Calculated properties

crystal; symmetry; system; experimental value; theory; volume [Å³/atom]
ZrSc₂As₂S₂; Pmmm; +3% biaxial strain parallel to (010); -; LDA; 21
ordered PtGe₀.₁₂₅Si₀.₈₇₅; Pm; +1.2% biaxial strain parallel to (001); -; GGA-PBE; 16
ordered SnSe₀.₈Te₀.₂; C2/m; at 0.5 GPa; -; PET-MAD-S 1.6 (machine-learned potential); 28
ordered Hf₀.₇₅Zr₀.₂₅O₂; I4̄2m; -; -; SevenNet-l3i5 (machine-learned potential); 11
ordered GaP₀.₅As₀.₅; P3m1; -; -; GFN1-xTB (tight binding); 23
pyrochlore Ti₂La₂O₇; -; -; Ti2La2O7 (P21): volume 12.65 Å³/atom (diffraction); GGA-PBEsol; 13
ScZnAlO4; R3m; -; -; GGA-PBEsol; 11
Cd₆SeSTe₄; C222; -; -; PET-MAD-S 1.6+D3(BJ) (machine-learned potential); 32
SnGaMn₆; P6̄m2; treated as non-magnetic; -; GGA-PBEsol; 12
Al₂Mo₃Ti₃C₄; P3m1; at 7.5 GPa; -; r²SCAN; 12
beta-AlCo; -; at 5 GPa; -; r²SCAN; 11
TiNbC2; Imma; -; -; r²SCAN; 11
InGa2PAs2; P3m1; -; -; PET-OMAD-S (machine-learned potential); 24
Cd₅MgS₆; P31m; uniaxial strain ∥ [0001]: +1%; -; r²SCAN; 25
ordered Mg₀.₇₅Zn₀.₂₅O; Cmmm; -1% biaxial strain parallel to (001); -; rigid-ion Morse (force field); 9
Sn₂SbNbO₆; Pmm2; -; -; GGA-PBEsol; 15